compound & symmetry & theory & volume [Å³/atom] & experiment \\
\hline
FeSi-type RuSi & P213 & GGA-PBEsol & 12.9 & - \\
rhombohedral perovskite KNbO3 & - & GGA-PBEsol & 12.8 & KNbO3 (P4mm): volume = 12.98 Å³/atom (diffraction) \\
ordered Hf0.25Ti0.75O2 & I-42m & optB88-vdW & 10.4 & - \\
ordered Ba0.5Sr0.5HfO3 & Cmcm & r²SCAN & 14.0 & - \\
AuCuSn8 & C222 & GGA-PBE & 25.5 & - \\
PtFe & R-3m & MEAM (force field) & 13.5 & PtFe (P4/mmm): volume = 13.80 Å³/atom (diffraction) \\
Li2BaMgP2O8 & P-3 & GGA-PBEsol & 11.1 & - \\
ScSbSeTe2 & R3m & PBE+D3(BJ) & 27.7 & - \\
ordered CdSe0.5S0.5 & P-4m2 & PBE+D4 & 27.2 & - \\
Ta2Cr3NbC6 & Pmmm & GGA-PBEsol & 10.0 & - \\
ordered Sn0.25Si0.25Ge0.5 & R3m & GGA-PBEsol & 24.8 & - \\
Nb2Cd3Sb4 & P-43m & GGA-PBEsol & 28.2 & - \\
NiFe & Pmmn & PET-OMat-S (machine-learned potential) & 11.2 & NiFe (P4/mmm): volume = 11.49 Å³/atom (diffraction) \\
ScHf3 & P6_3/mmc & MACE-MPA-0 (machine-learned potential) & 22.5 & - \\
TiCoSi & P-62m & CHGNet 0.3.0 (machine-learned potential) & 13.1 & - \\
HfTiGe2 & Amm2 & GGA-PBEsol & 17.0 & - \\
ordered CrCl1.5Br1.5 & R3 & rev-vdW-DF2 & 24.1 & - \\
Ba3GeO5 & I4/mcm & GGA-PBE & 18.3 & - \\
Sc2InN3 & P-3m1 & r²SCAN & 11.8 & - \\
In2GaAs2Sb & Imm2 & PET-OMat-S+D3(BJ) (machine-learned potential) & 28.6 & - \\
ordered Hf0.5Ti0.5Ge0.5Si1.5 & C2 & GGA-PBEsol & 15.3 & - \\
wurtzite AlP & P6_3mc & GGA-PBEsol & 20.4 & - \\
CaBe2As2 & P-3m1 & r²SCAN & 17.7 & - \\
ordered Sc0.5Al0.5N & P4/mmm & GGA-PBE & 10.2 & - \\
Cd2SiO4 & Pbam & GGA-PBEsol & 10.8 & - \\
MgZn2S2Se & P3m1 & PET-OMAD-S+D3(BJ) (machine-learned potential) & 20.7 & - \\
TiO2 & Pnma & GGA-PBE & 17.1 & TiO2 (P42/mnm): volume = 10.38 Å³/atom (diffraction) \\
perovskite KNiF3 & Pm-3m & PET-OMat-S+D3(BJ) (machine-learned potential) & 13.2 & - \\
In5GaP3Sb3 & Pm & PET-MAD-S 1.6 (machine-learned potential) & 29.1 & - \\
Zn6P3BrCl2 & P31m & PET-OMat-S+D3(BJ) (machine-learned potential) & 22.6 & - \\
ScSbSe2Te & R3m & PBE+D3(BJ) & 26.2 & - \\
MgZn4O5 & I4/mmm & GGA-PBEsol & 9.6 & - \\